Within DFT (r2SCAN), Co4N (tetracobalt nitride) (P-3m1, trigonal) is found to have a volume of 9.8 Å³ per atom.
anti-CdCl2-type Cs2O (R-3m) was studied in DFT (r2SCAN), where its volume equals 34.2 Å³ per atom. When it is measured, the volume is 33.10 Å³/atom (diffraction).
Within DFT (r2SCAN), CrVO4 (chromium vanadate) (Cmmm, orthorhombic) is found to have a volume of 9.6 Å³ per atom. In the lab, CrVO4 (Cmcm) shows a volume of 11.38 Å³/atom (diffraction).
CoCrVO7 (P1, triclinic) was studied in r2SCAN+U, where its volume equals 13.2 Å³ per atom.
Within DFT (PBE), NbOF (R3m, rhombohedral) is found to have a volume of 13.8 Å³ per atom.
WAl2 (Cmcm, orthorhombic) was studied in DFT (PBE), where its volume equals 15.3 Å³ per atom.
Within r2SCAN+rVV10, AgAlCl5 (C2/m, monoclinic) is found to have a volume of 29.2 Å³ per atom.
Within DFT (r2SCAN), BaSe3 (barium triselenide) (P-42_1m, tetragonal) is found to have a volume of 29.0 Å³ per atom. Experimentally, it has a volume of 28.15 Å³/atom (diffraction).
AgBiSn2Se4 (Cmmm, orthorhombic) was studied in r2SCAN+rVV10, where its volume equals 25.6 Å³ per atom.
KAgF3 (I4/mcm) was studied in DFT (r2SCAN), where its volume equals 16.1 Å³ per atom. Experimentally, KAgF3 (Cmmm) has a volume of 16.10 Å³/atom (diffraction).
Within r2SCAN+rVV10, TlInGe2Se6 (P1, triclinic) is found to have a volume of 28.0 Å³ per atom.
Within DFT (r2SCAN), Ca2PtRhO6 (P2_1/c, monoclinic) is found to have a volume of 11.4 Å³ per atom.
NaPH2 (sodium dihydrogen phosphide) (I-4, tetragonal) was studied in DFT (r2SCAN), where its volume equals 20.0 Å³ per atom.
CaSiF6 (calcium hexafluorosilicate) (R-3, rhombohedral) was studied in DFT (r2SCAN), where its volume equals 13.5 Å³ per atom.
Na2ZnTiO4 (P1) was studied in DFT (r2SCAN), where its volume equals 13.8 Å³ per atom.
U3MnSb5 (P63/mcm) was studied in DFT (r2SCAN), where its volume equals 25.7 Å³ per atom.
Be(HCO3)(OH) (P2_1, monoclinic) was studied in hybrid DFT (HSE06), where its volume equals 9.1 Å³ per atom.
hexagonal zirconium monoxide was studied in DFT (PBE), where its volume equals 13.0 Å³ per atom. Measurements on ZrO (Fm-3m) find a volume of 12.33 Å³/atom (diffraction).
Na4HgP2 (R-3m, rhombohedral) was studied in r2SCAN+rVV10, where its volume equals 25.7 Å³ per atom. Experiment gives Na4HgP2 (R-3m) a volume of 26.32 Å³/atom (diffraction).
Ag2SnF6 (P-31m, trigonal) was studied in DFT (r2SCAN), where its volume equals 15.3 Å³ per atom.
Ti3Pd3Si2P (P-62m, hexagonal) was studied in DFT (r2SCAN), where its volume equals 14.7 Å³ per atom.
Within DFT (r2SCAN), La2RhPt4Si3 (Ibam, orthorhombic) is found to have a volume of 18.4 Å³ per atom.
Within DFT (PBE), BaNd2NiO5 (Immm, orthorhombic) is found to have a volume of 15.1 Å³ per atom. Experiment gives it a volume of 14.70 Å³/atom (diffraction).
Lu3PS3 (Pmmm, orthorhombic) was studied in DFT (r2SCAN), where its volume equals 23.0 Å³ per atom.
Within HSEsol, Cs2KTlCl6 (Fm-3m) is found to have a volume of 33.3 Å³ per atom.
Within DFT (r2SCAN), CeP (Fm-3m) is found to have a volume of 26.0 Å³ per atom. When it is measured, the volume is 25.63 Å³/atom (diffraction).
Within r2SCAN+U, CoO (cobalt(II) oxide) (P4_2/mmc, tetragonal) is found to have a volume of 11.7 Å³ per atom. When CoO (Fm-3m) is measured, the volume is 9.71 Å³/atom (diffraction).
Rb2Ac3AsS4 (R-3m, rhombohedral) was studied in r2SCAN+rVV10, where its volume equals 32.7 Å³ per atom.
Within r2SCAN+rVV10, BaNi2Ga2 (Cmcm, orthorhombic) is found to have a volume of 20.5 Å³ per atom.
Ba2SiS4 (barium thiosilicate) (Pnma, orthorhombic) was studied in r2SCAN+rVV10, where its volume equals 26.7 Å³ per atom.
Within DFT (r2SCAN), NiOsS4 (P2_1/c, monoclinic) is found to have a volume of 15.2 Å³ per atom.
Within DFT (r2SCAN), TlZnVO4 (Cc, monoclinic) is found to have a volume of 16.7 Å³ per atom.